Formula & Space group & Case & Method & Remark & Result & lab value \\
\hline
AsGaO$_4$ & I$\bar{4}$ & - & GGA-PBEsol & - & elastic stiffness constant C$_{13}$ 20.59 GPa; elastic stiffness constant C$_{33}$ 38.97 GPa; elastic stiffness constant C$_{44}$ 15.07 GPa; VRH Poisson's ratio 0.252; longitudinal wave velocity of the polycrystalline aggregate 3.482 km s⁻¹; S-wave velocity of the polycrystalline material 2.004 km s⁻¹ & - \\
GaMn$_3$ & Fm$\bar{3}$m & - & PET-OMat-S (machine-learned potential) & - & average volume per atom 12 Å³ per atom & - \\
O$_5$SiW & C2/c & - & r2SCAN+D3(BJ) & - & average volume per atom 12 Å³ per atom & - \\
As$_3$AuIn$_4$Sb$_2$ & Imm2 & - & r²SCAN & - & mean bond length at the As site for 4-fold coordination 2.634 Å & - \\
AsHSr & R3m & - & PET-OMat-S (machine-learned potential) & - & lowest optical-branch frequency at the BZ center (negative for an imaginary mode) 108.5 cm^-1 & - \\
AgBa$_2$ & P$\bar{3}$m1 & - & LDA & - & ΔH$_f$ -0.1 eV per atom & - \\
Ag$_5$Ti & P4/mmm & - & LDA & - & calculated bandgap 0.0 eV & - \\
HfPdCoSi2 & I-4m2 & - & HSE & - & lowest optical-branch frequency at the BZ center (negative for an imaginary mode) 117.1 cm^-1 & - \\
Na2InRhCl6 & R3 & - & mBEEF & doubtful: it includes the strain energy of another functional's geometry & ΔH$_f$ -1.3 eV per atom & - \\
AsLiSr & P4/nmm & - & HISS+SOC & - & elastic stiffness constant C$_{33}$ 58.10 GPa; elastic stiffness constant C$_{44}$ 34.85 GPa; VRH Poisson's ratio 0.205; longitudinal wave velocity of the polycrystalline aggregate 4.620 km s⁻¹; S-wave velocity of the polycrystalline material 2.815 km s⁻¹; θ$_D$ from elastic constants 324.5 K & - \\
Ca2CuNiGe2 & P-4m2 & - & HSE & - & calculated bandgap 0.0 eV & - \\
ordered Mg$_{0.25}$Hg$_{0.75}$S$_{0.5}$Se$_{0.5}$ & Fmm2 & - & r²SCAN & - & average electron effective mass 0.07 m0 & - \\
BaClH$_3$Sr & C2/m & - & GLLB-SC & doubtful & average electron effective mass 0.63 m0 & - \\
tetragonal Ce$_{2}$BiO$_{2}$ & I4/mmm, tetragonal & - & GGA-PBEsol & - & lowest optical-branch frequency at the BZ center (negative for an imaginary mode) 73.71 cm^-1 & - \\
NSc$_3$ & P6$_3$/mcm & - & HSE & - & calculated bandgap 0.0 eV & - \\
B19 MoPt & - & +3.6% [010]/[001] shear strain & PET-OMAD-S (machine-learned potential) & - & ΔE vs. the undeformed cell 8.569 meV/atom; shear stress component 5.088 GPa & - \\
GaO$_4$V & I4$_1$/a & - & r²SCAN & - & average nearest-neighbour interatomic distance 1.742 Å; unit-cell parameter a 4.383 Å; avg. NN distance at the Ga site (8 neighbors) 2.480 Å & - \\
scheelite-type O$_4$ScV & I4$_1$/a & - & r2SCANh & - & calculated bandgap 3.8 eV & O4ScV (I41/amd): optical gap = 3.49 eV (77 K, lowest band of the luminescence excitation spectrum) \\
Ir$_2$Nb & I4/mmm & - & GGA-PBEsol & without LO-TO splitting & top zone-centre optical mode 188 cm^-1 & - \\
In$_5$Zn & C2/m & - & BEEF-vdW & doubtful: it includes the strain energy of another functional's geometry & ΔH$_f$ 0.1 eV per atom & - \\
F$_6$KRu & R$\bar{3}$ & - & HISS & - & lowest optical-branch frequency at the BZ center (negative for an imaginary mode) 15.77 cm^-1 & - \\
AlMn$_3$ & Fm$\bar{3}$m & - & GGA-PBEsol & not the ground state & average volume per atom 11 Å³ per atom & - \\
Ag$_3$NbS$_4$ & I$\bar{4}$3m & - & PET-OMAD-S (machine-learned potential) & without LO-TO splitting & top zone-centre optical mode 383 cm^-1 & - \\
Ag$_2$LaZn & R$\bar{3}$m & - & MACE-MPA-0 (machine-learned potential) & - & ΔH$_f$ -0.2 eV per atom & - \\